GGA-PBEsol gives Al2Ga2SiO8 (C2/m, #12) a theoretical band gap Eg of 3.54 eV. LDA predicts that VTa3Se8 (C2/m, #12) has a theoretical band gap Eg of 0.00 eV. PBE+U predicts that Zn2Mg3HgS4Se2 (Cm, #8) has a theoretical band gap Eg of 1.37 eV. Experimentally, Al0.5In0.5P (alloy, F-43m) has a smallest direct gap of 2.61 eV (film, 6e+17 carriers per cm³, p-type cladding layer in laser structure, photoreflectance). HSE06@PBE gives a (010) slab of AlInP2 (Cm, #8) (4.0 Å thick) a theoretical band gap Eg of 2.86 eV. r²SCAN predicts that cubic Li2S has a theoretical band gap Eg of 3.85 eV. Experimentally, SrTiO3 (Pm-3m) has a band gap of 3.2 eV (298 K). HSE03 gives cubic SrTiO3 (Pm-3m) a theoretical band gap Eg of 2.93 eV. HSE06@PBE predicts that HfGeSi4N8 (Pm, #6) has a theoretical band gap Eg of 4.13 eV. HSE06 gives SnTiSi2O8 (P3m1, #156) a theoretical band gap Eg of 5.33 eV. GGA-PBE gives HfTi2N3 (R32) a theoretical band gap Eg of 0.00 eV. GGA-PBEsol predicts that Sr2Sb2BiP (Imma, #74) has a theoretical band gap Eg of 0.00 eV. LDA (VWN) predicts that Ni2GeSi (Pmc2_1, #26) has a theoretical band gap Eg of 0.00 eV. Measurements on bulk MnS2 (Pa-3) find a band gap of 2.0 eV (approximate value quoted from Zhou et al.). GGA-PBE gives a sheet of MnS2 (P-1) (1 layer) a theoretical band gap Eg of 0.72 eV. HSE06 gives GaB3SbP3 (R3m, #160) (remark: doubtful: the step to a band edge, which was taken from another method's bands, may not hold here) a theoretical band gap Eg of 0.00 eV. PBE+D3(BJ) gives the (11-20) surface of MgInAlO4 (R3m) (6.6 Å film) a theoretical band gap Eg of 1.79 eV. In experiments on Ga2Se3 (Cc), the band gap is 2.28 eV (optical absorption edge). HSE06@PBE gives beta-Ga2Se3 (Cc, #9) a theoretical band gap Eg of 1.81 eV. Measurements on InLiO2 (I41/amd) find an optical gap of 4.0 eV (from a Tauc plot, at an unstated temperature, by diffuse reflectance, on a powder). PBE+rVV10L gives a (100) slab of tetragonal InLiO2 (6.5 Å thick) a theoretical band gap Eg of 1.85 eV.